First-principles data

Task: estimate the HSE06 result for SrGaSiH (space group P3m1, No. 156).
Answer: computed widest gap in the density of states around EF 0.969 eV and computed electronic gap between occupied and empty levels 0.969 eV

Task: estimate the PBEsol result for WMo2Se2Te4 (space group P-6m2).
Answer: computed widest gap in the density of states around EF 0.331 eV and computed electronic gap between occupied and empty levels 0.331 eV

In experiments on undoped GeO2 (hexagonal, quartz type, P3121), the band gap is 6.6 eV.
Task: estimate the LMBJ result for a tellurium-on-germanium substitution in alpha-quartz GeO₂ (space group P3₁21, No. 152) (1 in 9).
Answer: computed widest gap in the density of states around EF 5.054 eV and computed electronic gap between occupied and empty levels 5.054 eV

Q: What does HSE06 give for a neutral N vacancy (site 3 of 6) in Sc4In3AlN8 (space group Pmm2) (32-atom cell) (remark: doubtful)?
A: The computed widest gap in the density of states around EF is 0.614 eV, the total spin magnetic moment of the cell is 0.500 μ_B and the maximum site-projected spin moment is 0.070 μ_B.

In experiments on undoped ThNCl (P4/nmm), the band gap is 3.79 eV (UV-vis diffuse reflectance).
Q: What does r2SCAN+D4 give for Se substituting for Cl in ThNCl (space group P4/nmm) (1 in 16)?
A: The computed widest gap in the density of states around EF is 2.638 eV and the computed electronic gap between occupied and empty levels is 0.000 eV.

Q: What does HISS give for LaCrS₃ (space group Pnma, No. 62)?
A: The computed widest gap in the density of states around EF is 1.035 eV, the computed electronic gap between occupied and empty levels is 1.035 eV and the maximum site-projected spin moment is 3.006 μ_B.

Experimentally, Ag2SnTe3 (phase not stated) has a band gap of 0.08 eV (thermal gap, transport).
Q: What does HSE06 give for Ag₂SnTe₃ (space group Cc, No. 9)?
A: The computed widest gap in the density of states around EF is 0.304 eV and the computed electronic gap between occupied and empty levels is 0.304 eV.

Q: What does LC-ωPBE give for a neutral tin vacancy in ordered Mg₁.₅Zn₀.₅SnO₄ (space group Imm2, No. 44) (28-atom cell) (remark: doubtful: the run may have ended in a false, metastable or unconverged electronic or spin state)?
A: The computed widest gap in the density of states around EF is 1.280 eV and the computed electronic gap between occupied and empty levels is 0.000 eV.

In the lab, undoped AgAlTe2 (chalcopyrite, I-42d) shows a band gap of 2.27 eV (direct).
Q: What does DD-RSH-CAM give for As substituting for Al in AgAlTe2 (space group I-42d) (1 in 8)?
A: The computed widest gap in the density of states around EF is 1.833 eV and the computed electronic gap between occupied and empty levels is 1.833 eV.

Q: What does vdW-DF3-opt1 give for Tl₄ZrS₄ (space group C2/m, No. 12)?
A: The computed widest gap in the density of states around EF is 1.135 eV and the computed electronic gap between occupied and empty levels is 1.135 eV.

Q: What does HSE06 give for Na₂LaYSe₄ (space group P2/m, No. 10)?
A: The computed widest gap in the density of states around EF is 2.817 eV and the computed electronic gap between occupied and empty levels is 2.817 eV.

In the lab, AgInS2 (I-42d) shows a band gap of 1.87 eV (chalcopyrite, direct).
Q: What does PBEsol give for chalcopyrite AgInS2 (space group I-42d)?
A: The computed widest gap in the density of states around EF is 0.257 eV and the computed electronic gap between occupied and empty levels is 0.257 eV.

Task: estimate the PBEsol result for Mg substituting for Zn in RbAgZnSe2 (space group C2/m) (1 in 6).
Answer: computed widest gap in the density of states around EF 1.506 eV and computed electronic gap between occupied and empty levels 1.506 eV

Task: estimate the HSE06 result for Ga7As4Sb3 (space group Cm).
Answer: computed widest gap in the density of states around EF 0.655 eV and computed electronic gap between occupied and empty levels 0.655 eV

Q: What does DD-r2SCANH give for a germanium-on-boron substitution in Li₂BF₅ (space group Fddd, No. 70) (1 in 4) (remark: doubtful)?
A: The computed widest gap in the density of states around EF is 6.529 eV.

Q: What does HSE06 give for a strontium-on-rubidium substitution in Cs₂RbAlCl₆ (space group Fm-3m, No. 225) (1 in 4)?
A: The computed widest gap in the density of states around EF is 5.617 eV and the computed electronic gap between occupied and empty levels is 0.000 eV.

Q: What does HSE06 give for Sn substituting for Sb in Al4As3Sb (space group Amm2) (1 in 4)?
A: The computed widest gap in the density of states around EF is 0.681 eV and the computed electronic gap between occupied and empty levels is 0.000 eV.

In the lab, Al0.25Ga0.75N (alloy, amorphous) shows an optical gap of 4.1 eV (film, from transmission cutoff near 300 nm, UV-visible transmission).
Task: estimate the vdW-DF result for a neutral Al-on-Ga antisite (site 2 of 3) in Ga3AlN4 (space group R3m) (32-atom cell).
Answer: computed widest gap in the density of states around EF 2.583 eV and computed electronic gap between occupied and empty levels 2.583 eV

In the lab, CdI2 (4-layer polytype, P-3m1) shows a band gap of 2.93 eV (film, 250 nm, 295 K, optical absorption).
Q: What does MS-B86bl give for a zinc-on-cadmium substitution (site 3 of 3) in CdI₂ (space group P-3m1, No. 164) (1 in 12)?
A: The computed widest gap in the density of states around EF is 2.493 eV and the computed electronic gap between occupied and empty levels is 2.493 eV.

When undoped AgGaS2 (I-42d) is measured, the band gap is 2.75 eV (298 K).
Q: What does PBEsol give for a molybdenum-on-gallium substitution in tetragonal AgGaS₂ (1 in 10) (remark: doubtful)?
A: The computed widest gap in the density of states around EF is 0.732 eV.

Q: What does HSE06 give for Ga₃BAs₄ (space group P1, No. 1)?
A: The computed widest gap in the density of states around EF is 1.052 eV and the computed electronic gap between occupied and empty levels is 1.052 eV.

Task: estimate the r2SCAN+D3(BJ) result for a zinc-on-aluminum substitution in beta-Al₂TiO₅ (1 in 12).
Answer: computed widest gap in the density of states around EF 3.037 eV and computed electronic gap between occupied and empty levels 0.308 eV

Q: What does HSE06 give for Al₄GaB₇P₁₂ (space group Cm, No. 8) (close pair)?
A: The computed widest gap in the density of states around EF is 0.987 eV and the computed electronic gap between occupied and empty levels is 0.987 eV.

Q: What does HSE06 give for BaZnO₂ (space group Pnma, No. 62)?
A: The computed widest gap in the density of states around EF is 3.940 eV and the computed electronic gap between occupied and empty levels is 3.940 eV.